Calculated properties

| Compound | Space group | System | lab value | Theory | Result |
|---|---|---|---|---|---|
| Hf2S2Se4Ti | C2/m, No. 12 | - | - | r2SCAN+D3(BJ) | enthalpy of formation -1.6 eV atom⁻¹ |
| CaAs2 (calcium arsenide) | P2_1/m, No. 11 | - | - | optB88-vdW | volume 24 Å³ per atom |
| Cu3AsS4 | Pmn21 | Te substituting for S (site 2 of 3), 1 in 16 | undoped Cu3AsS4 (Pmn21): band gap 1.24 eV | PBEsol+D3 | theoretical max. energy gap near EF 0.949 eV; theoretical electronic gap between occupied and empty levels 0.031 eV |
| CdMg2S2Se | Cm, No. 8 | - | - | PET-OMAD-S (machine-learned potential) | volume 24 Å³ per atom |